Simulation summary

* B3 AlP, [110] axis strained uniaxially by -3%: PET-OMat-S (machine-learned potential) lowest zone-center optical phonon frequency (negative if imaginary) 428.9 1/cm
* ZrO2 in Pbcn, #60: HSE06@PBE theoretical band gap 6.20 eV; vs measured: ZrO2 (phase not stated): band gap = 5.8 eV (gate oxide)
* SnGe2Si3N8 in Pm, #6, biaxial ε_∥ = +2.4%, (001) plane: DFT (PBEsol) theoretical direct gap E_g,dir 2.479 eV
* Sn2S3Se in P3m1, #156: HSE06 hybrid DFT theoretical band gap 1.50 eV
* GeSi7 in P-43m, #215, -3.6% (001) biaxial strain, out-of-plane dimension fixed: HSE06 hybrid DFT theoretical direct gap E_g,dir 0.846 eV
* cubic PbHfO3, initial space group: Pm-3m: HSE06 hybrid DFT theoretical band gap 3.54 eV; vs measured: PbHfO3 (perovskite, Pbam): band gap = 3.4 eV (optical measurement)
* CuAl5 in P-3m1, #164: DFT (PBEsol) volume per atom 15.3 Å^3/atom
* Cu2CdSnO4 in C2/m, #12, biaxial ε_∥ = +0.75%, (001) plane: DFT (PBE) energy relative to the unstrained structure 0.867 meV per atom, avg. in-plane stress (+ = tension) 1.557 GPa
* Nd2CuS4 in I4/mmm, #139: SevenNet-0 (machine-learned potential) B_0 95 GPa
* ScIn3N4 in Cm: r2SCAN meta-GGA volume per atom 15.3 Å^3/atom
* Zn3SSe2 in Immm, #71: PET-OMat-S (machine-learned potential) volume per atom 18.5 Å^3/atom
* MnAl in Pm-3m, #221: DFT (PBE) (remark: not the ground state; doubtful) average DOS within approximately ±0.4 eV of the Fermi level 1.714 states/eV per atom
* double perovskite Cs2AgInBr6 in Fm-3m, #225: PET-MAD-S 1.6 (machine-learned potential) (remark: without LO-TO splitting) ω_max(Γ) 170 1/cm
* wurtzite GaSb, [11-20] axis strained uniaxially by -2.4%: r2SCAN meta-GGA volume per atom 28.4 Å^3/atom
* MgFBr in P63/mmc, +2.4% uniaxial strain along [1-100]: LAK volume per atom 22.9 Å^3/atom
* PbCdSeTe in P3m1, #156: DFT (PBEsol) volume per atom 35.3 Å^3/atom
* δ-NbN: optB88-vdW volume per atom 11.0 Å^3/atom; vs measured: volume = 10.57 Å³/atom (diffraction)
* InGaPSb in Pmm2, #25: PET-OMat-S (machine-learned potential) arithmetic mean of the Voigt and Reuss shear moduli 27.28 GPa, Hill Young's modulus E_H 69.20 GPa
* Pb3Ag3AsP2 in P-6, #174: PET-OMAD-S (machine-learned potential) B_0 71 GPa
* TiMoCo4 in F-43m: DFT (PBEsol) average DOS within approximately ±0.2 eV of the Fermi level 1.724 states/eV per atom
* CoTi in R-3m, #166: DFT (PBEsol) theoretical density 6.801 g/cm³, average nearest-neighbor distance ⟨d_NN⟩ 2.486 Å, a-axis length 2.838 Å, cell length c 11.21 Å, minimum distance from Co to any other atom 2.486 Å
* Co2IrSi6 in P-3m1, #164: PET-OMat-S (machine-learned potential) (remark: without LO-TO splitting) ω_max(Γ) 360 1/cm
* InGa2AlO6 in R3, +0.5% uniaxial strain along [1-100]: SevenNet-0 (machine-learned potential) energy relative to the unstrained structure 0.177 meV per atom, tension-positive uniaxial stress 1.074 GPa
* Ni2InSb in Immm, #71, P = 8 GPa: WC theoretical band gap 0.00 eV
* WMoSe3Te in P3m1, #156, [1-100] axis strained uniaxially by -2.25%: GLLB-SC theoretical band gap 1.05 eV
* Sc3InN4 in Cmmm, #65, [001] axis strained uniaxially by +1%: DFT (PBE) hole eff. mass (directional harmonic avg.) 0.416 m_e, energy relative to the unstrained structure 1.194 meV per atom, tension-positive uniaxial stress 3.361 GPa
* PbMgS2 in P3m1: PET-OMat-S (machine-learned potential) C11 51.97 GPa, C12 27.67 GPa, C13 28.48 GPa, C33 60.94 GPa, C44 -9.59 GPa
* Cr2Te3 in R-3, #148: DFT-LDA volume per atom 21.9 Å^3/atom; vs measured: Cr2Te3 (P-31c): volume = 24.27 Å³/atom (diffraction)
* BaMnPAs in I4/mmm, #139: DFT (PBE) (remark: doubtful) average DOS within approximately ±0.2 eV of the Fermi level 0.219 states/eV per atom
* GaSnN2 in R-3m, #166, P = 7.5 GPa: r2SCAN meta-GGA average DOS within approximately ±0.2 eV of the Fermi level 0.212 states/eV per atom, mean Fermi speed 8.714 10⁵ m/s
* SrCaZr2O6 in P4/mmm, #123: DFT (PBE) volume per atom 14.3 Å^3/atom
* langasite-type Sr3Al3Si2TaO14: DFT (PBEsol) (remark: doubtful) hole eff. mass (directional harmonic avg.) 2.808 m_e